Simulation summary

| formula | space group | case | experiment | theory | remark | result |
|---|---|---|---|---|---|---|
| GaO | Immm | +4.5% biaxial strain in the (001) plane, other dimensions held | - | PET-OMat-S (machine-learned potential) | - | E$_{strained}$ − E$_{unstrained}$ 40.51 meV/atom; avg. in-plane stress (+ = tension) 9.351 GPa |
| Hf$_3$RuCN$_3$ | #221 | - | - | MACE-MPA-0 (machine-learned potential) | - | polycrystalline longitudinal elastic wave velocity v$_l$ 5.928 km/s; polycrystalline transverse sound velocity 3.297 km/s; Debye temperature derived from elastic moduli 484.3 K |
| ZnCd$_5$Se$_2$Te$_4$ | #156 | - | - | PET-OMat-S (machine-learned potential) | - | average volume per atom 33.0 A^3/atom |
| MgSn$_3$ | #139 | - | - | PBEsol | - | average volume per atom 25.0 A^3/atom |
| Ca4CdTe5 | I4/mmm | - | - | PBEsol | doubtful | effective mass of electrons 0.17 m_e |
| In$_2$Al$_2$N$_3$As | #35 | at 4.5 GPa | - | PET-OMat-S (machine-learned potential) | - | average volume per atom 15.3 A^3/atom |
| Ca$_4$GeTe$_5$ | #79 | - | - | PBEsol | doubtful | effective mass of electrons 0.39 m_e |
| Fe3GaN | Pm-3m | - | - | PBEsol+DMFT | - | maximum PM-phase persistent d-shell moment 0.949 Bohr magnetons; largest instantaneous d-shell magnetic moment 1.959 Bohr magnetons; mass enhancement m*/m 2.412 |
| B$_2$SbAs | #115 | - | - | PET-MAD-S 1.6 (machine-learned potential) | - | average volume per atom 15.8 A^3/atom |
| YNiGe2 | Amm2 | - | - | HSE06 | - | DOS within ~0.2 eV of E$_F$ 0.335 states/eV per atom; mean Fermi velocity ⟨v$_F$⟩ 4.654 10⁵ m/s |
| ordered Ga$_{0.2}$Al$_{0.8}$P$_{0.8}$As$_{0.2}$ | #160 | - | - | r2SCAN | - | effective mass of electrons 0.33 m_e |
| BaPAs | P21/m | - | - | PBEsol | - | lowest zone-center optical phonon frequency (negative if imaginary) 62.19 cm^-1 |
| B$_6$AsN$_5$ | #157 | - | - | DD-PBE0 | - | calculated E$_{gap}$ 4.92 eV |
| Al$_2$Te$_3$ | #9 | at 0.5 GPa | - | r2SCAN | - | lowest zone-center optical phonon frequency (negative if imaginary) 45.98 cm^-1; mean clamped-ion dielectric constant 7.206; mean long-wavelength refractive index 2.684 |
| B1 BeO | - | - | - | RPA@r²SCAN | - | energy relative to zinc blende 490.3 meV/atom |
| CsKPdGe2 | P-6m2 | +2% biaxial strain in the (10-10) plane, other dimensions held | - | B3LYP | without LO-TO splitting | highest Γ-point phonon frequency 357 cm^-1 |
| RbCdSbBr₃Cl₃ | P1 | +1.6% [100] uniaxial strain | - | PBEsol | - | E$_{strained}$ − E$_{unstrained}$ 0.348 meV/atom; σ$_{uniaxial}$ (tensile > 0) 0.201 GPa |
| CaMg$_2$Se$_3$ | #71 | - | - | r²SCAN+D3(BJ) | - | formation energy from the elements -1.75 eV atom⁻¹ |
| D022 VNi$_3$ | - | -1.5% (001) biaxial strain | - | HSE06 | - | DOS within ~0.2 eV of E$_F$ 0.366 states/eV per atom; mean Fermi velocity ⟨v$_F$⟩ 4.492 10⁵ m/s; E$_{strained}$ − E$_{unstrained}$ 5.585 meV/atom; avg. in-plane stress (+ = tension) -5.756 GPa |
| Al2AsSb | Pmn21 | - | - | PET-MAD-S 1.6 (machine-learned potential) | without LO-TO splitting | highest Γ-point phonon frequency 362 cm^-1 |
| La$_3$Bi$_6$SbAs$_2$ | #12 | +1% (010) biaxial strain | - | PBEsol | - | average volume per atom 28.3 A^3/atom |
| TiPdNiSn | #216 | - | - | OFR2 | - | DOS within ~0.2 eV of E$_F$ 0.632 states/eV per atom; mean Fermi velocity ⟨v$_F$⟩ 3.345 10⁵ m/s |
| ScTaO$_4$ | #15 | -3.6% (001) biaxial strain | - | PET-OMat-S+D3(BJ) (machine-learned potential) | - | E$_{strained}$ − E$_{unstrained}$ 23.82 meV/atom; avg. in-plane stress (+ = tension) -10.02 GPa |
| CdI2-type PdTe$_2$ | - | - | volume = 23.90 Å³/atom (113 K, diffraction) | PET-OMat-S (machine-learned potential) | - | average volume per atom 25.4 A^3/atom |